crystal  symmetry  system  theory  result  experiment
hexagonal WMo6C7  P-6m2  under 2 GPa  DFT-PBE  mean density of states in a window of roughly ±0.4 eV centred on EF 0.219 states/eV per atom  -
beta-NbRu  -  -  vdW-DF-cx  volume 15.6 Å³/atom  volume = 16.14 Å³/atom (diffraction)
Co3NiSi8  I4/mmm  +2.25% biaxial strain in the (001) plane  DFT-PBE  volume 13.2 Å³/atom  -
tetragonal strontium magnesium molybdenum oxide  I4/m  -  optB86b-vdW  computed band gap Eg 2.30 eV  band gap = 2.7 eV (powder, diffuse reflectance)